Formula & Symmetry & Case & Theory & Remark & Magnetic moment [Bohr magnetons per atom] & experiment \\
\hline
VGdO4 & P4/nbm, #125 & - & DFT (PBEsol) & - & 1.17 & - \\
1T-VS2 & - & sheared by +3.38% between the [11-20] and [0001] axes & HSE06+D3(BJ) & - & 0.33 & - \\
SnNi2MnSc2 & P-3m1, #164 & using the Sc2MnRu2Sn cell parameters & DFT (LDA) & - & 0.57 & - \\
RhLi3O4 & Cmmm, #65 & +1% equibiaxial strain in (010) & TASK & - & 0.00 & - \\
FeRhNi4 & Amm2 & - & WC & - & 1.03 & - \\
full-Heusler FeCo2Si & - & - & SCAN & - & 1.50 & saturation moment per atom = 1.5 μB (L2_1, ordered bulk samples) \\
CrSr2O2Cl2 & I4/mmm, #139 & - & PBEsol+SOC & not the ground state & 0.57 & - \\
MnRb2I5Br & I4mm, #107 & - & DFT (r2SCAN) & - & 0.34 & - \\
Mn2Fe2HfZrSi4 & C222 & - & SOGGA & - & 0.77 & - \\
Ag2AuCoO4 & Pm & - & PBEsol+U & - & 0.00 & - \\
WFe2Ni & P4/mmm & at 7.5 GPa & AM05 & - & 0.43 & - \\
CsVI6 & C2/m & - & DFT (PBEsol) & - & 0.11 & - \\
NiPt2Fe & P4/mmm, #123 & - & HSE03 & - & 1.41 & - \\
B35 FeGe & - & - & r²SCAN+rVV10 & - & 1.08 & FeGe (cubic B20, P213): saturation moment per atom = 0.5 μB \\
rhombohedral FeBiO3 & - & -1% equibiaxial strain in (0001) & SCAN+rVV10 & - & 0.00 & FeBiO3 (perovskite): saturation moment per atom = 0.01 μB (in a saturating field, 5 K, weak ferromagnetism of canted antiferromagnet, epitaxial film, SQUID magnetometry) \\
Gd3ScO & Pm-3m & - & optB86b-vdW+U & not the ground state & 4.42 & - \\